Calculated properties

Cd8S5Se3 (P3m1) by PBE -> volume per atom 27.5 Å^3/atom
Ga₂Al₂N₃Sb (Pm) by PET-OMAD-S (machine-learned potential) -> volume per atom 15.4 Å^3/atom
Pd₂HgSe₃ (P3̄m1) by PBE -> volume per atom 21.9 Å^3/atom
platinum monosilicide (Pm3̄m) by r2SCAN -> volume per atom 14.3 Å^3/atom [measured: PtSi (Pnma): volume = 14.95 Å³/atom (diffraction)]
ordered In₀.₅Ga₀.₅S₀.₅Se₀.₅ (P6̄m2) by LDA -> volume per atom 24.2 Å^3/atom
sodium monosulfide (Fm3̄m) by PET-OMat-S (machine-learned potential) -> volume per atom 23.6 Å^3/atom [measured: volume = 23.39 Å³/atom (diffraction)]
zirconium(IV) silicate (Cmmm), under an applied pressure of 6 GPa by SevenNet-0 (machine-learned potential) -> volume per atom 10.3 Å^3/atom [measured: ZrSiO4 (I41/amd) at ambient pressure: volume = 10.90 Å³/atom (diffraction)]
TaMoS3Se (P3m1), -1% biaxial strain in the (0001) plane by PBE+D3(BJ) -> volume per atom 18.3 Å^3/atom
diantimony triselenide (Pnma) by PET-MAD-S 1.6+D3(BJ) (machine-learned potential) -> volume per atom 27.9 Å^3/atom [measured: volume = 27.09 Å³/atom (diffraction)]
LiCrAs2O7 (C2) by PBE+U -> volume per atom 12.0 Å^3/atom
CuCdSnO₃ (P4mm) by rev-vdW-DF2 -> volume per atom 13.5 Å^3/atom
CuGaSSe (Pmm2) by PBE -> volume per atom 21.1 Å^3/atom